Calculated properties

Ti3Si5Ge (C2, monoclinic) was studied in PET-MAD-S 1.6 (machine-learned potential), where its volume equals 14.2 A^3/atom.
Within DFT (PBEsol), YTaN2 (P3m1) (P3m1 order with 12% unlike pairs) is found to have a volume of 12.1 A^3/atom.
Within DFT (PBEsol), AgAlS2 (Ama2) is found to have a volume of 20.8 A^3/atom. In the lab, AgAlS2 (P3m1) shows a volume of 18.14 Å³/atom (diffraction).
Within DFT (PBEsol), calcium copper phosphide (CaCu4P2) (P42/mnm, tetragonal) is found to have a volume of 13.8 A^3/atom.
Within PET-OMat-S (machine-learned potential), tantalum chromium germanide (TaCr6Ge6) (P6/mmm, hexagonal) is found to have a volume of 13.8 A^3/atom.
Sc5AsSe4 (Immm, orthorhombic) was studied in DFT (PBEsol), where its volume equals 19.7 A^3/atom.
Within DFT (PBEsol), CdAg2SiSe3Te (Cm, monoclinic) (at 1 GPa) is found to have a volume of 25.8 A^3/atom.
Within PET-OMat-S (machine-learned potential), intermetallic Co4Pd4PtRu4 (I4/m, tetragonal) is found to have a volume of 13.6 A^3/atom.
cadmium lead zinc oxide (CdPb2ZnO4) (Imm2, orthorhombic) (at 5 GPa) was studied in HSE06 hybrid DFT, where its volume equals 16.3 A^3/atom.
scandium carbide (Sc2C) (P-3m1, trigonal) (at 16 GPa) was studied in DFT (PBEsol), where its volume equals 15.0 A^3/atom.
Within r2SCAN meta-GGA, intermetallic Sc2TaMn (Imm2, orthorhombic) is found to have a volume of 18.5 A^3/atom.
cobalt copper indium antimonide (CoCuInSb) (P2/m, monoclinic) was studied in DFT (PBEsol), where its volume equals 17.2 A^3/atom.